DFT results

1. beta-V2Mn2O7: DFT (LDA) (remark: not the ground state) largest local spin magnetic moment μ_spin 4.152 μ_B [experiment: V2Mn2O7 (alpha, triclinic, P-1): ordered moment = 5.19 μB (single crystal, for Mn, 4 K, single-crystal neutron diffraction refinement)]